Fe2O3 (R-3c): theory against experiment

Volume: calculated: PBE 8.803 Å³/atom; HSE06 8.683 Å³/atom; CHGNet 0.3.0 (machine-learned potential) 10.67 Å³/atom; HSE03 8.693 Å³/atom; vdW-DF2 9.371 Å³/atom; MACE-MPA-0 (machine-learned potential) 10.91 Å³/atom; PET-OMat-S (machine-learned potential) 10.63 Å³/atom; BEEF-vdW 8.949 Å³/atom; SevenNet-0 (machine-learned potential) 10.67 Å³/atom; rigid-ion Morse (force field) 9.503 Å³/atom; PBEsol 8.566 Å³/atom | lab: 10.09 Å³/atom (diffraction); 10.04 Å³/atom (diffraction); 10.06 Å³/atom (diffraction)
Lattice constant a: calculated: r2SCAN 4.778 Å; PBEsol 4.729 Å; PBE 4.774 Å | lab: 5.034 Å (hematite (α, corundum)); 5.036 Å (corundum-type alpha, hexagonal setting, powder XRD); 5.035 Å (corundum)
Formation energy: calculated: vdW-DF2 -1.548 eV/atom; BEEF-vdW -1.18 eV/atom; r2SCAN -1.373 eV/atom; HSE06 -1.284 eV/atom; PBE -1.189 eV/atom; PBEsol -1.305 eV/atom | lab: -823 kJ/mol, or -1.71 eV/atom (formation enthalpy, 298 K); -196.5 kcal/mol, or -1.704 eV/atom (formation enthalpy, hematite, 298 K); -824.2 kJ/mol, or -1.708 eV/atom (formation enthalpy); -825.5 kJ/mol, or -1.711 eV/atom (formation enthalpy, 298 K)
Band gap: calculated: BLYP 0.00 eV; PBE+U 0.32 eV; PBEsol 0.00 eV; PBEsol+SOC 0.00 eV; revPBE 0.00 eV; AM05 0.00 eV; vdW-DF2 0.00 eV; r2SCAN+rVV10 0.31 eV; BEEF-vdW 0.00 eV; WC 0.00 eV; LDA 0.00 eV; r2SCAN 0.00 eV | lab: 2.15 eV (optical gap, roughly, at room temperature, from the reflectance spectrum, on a powder); 2.1 eV (300 K); 2.3 eV (approximate); 2.2 eV (hematite, direct)
Density: calculated: r2SCAN 6.136 g/cm³; PBE 6.024 g/cm³; PBEsol 6.191 g/cm³ | lab: 5.26 g/cm³ (α (hematite))
Highest zone-center phonon (calculated without LO-TO splitting): calculated: PBEsol 630.4 cm⁻¹; PET-OMat-S (machine-learned potential) 634.1 cm⁻¹ | lab: 610 cm⁻¹ (corundum-type alpha, powder, Raman spectroscopy)
Lattice constant c: calculated: PBEsol 13.27 Å; PBE 13.32 Å; r2SCAN 13.11 Å | lab: 13.75 Å (hematite (α, corundum)); 13.78 Å (α (hematite), powder, X-ray diffraction); 13.772 Å; 13.757 Å (haematite, 296 K, X-ray diffraction)
Net moment: calculated: revPBE 0.4 μB/atom; PBEsol 0.4 μB/atom; vdW-DF2 0.4 μB/atom; HSEsol 0.4 μB/atom; r2SCAN 1.241 μB/atom; PBEsol+SOC 0.401 μB/atom; WC 0.4 μB/atom; BEEF-vdW 0.4 μB/atom; PBE 0.399 μB/atom; r2SCAN+rVV10 1.627 μB/atom; AM05 0.401 μB/atom; PBE+U 2 μB/atom; HSE06 0.4 μB/atom; LDA 0.4 μB/atom | lab: 0.002 μB (saturation moment per atom, α (hematite), in a saturating field, along perpendicular to [111], weak ferromagnetic moment of canted antiferromagnet)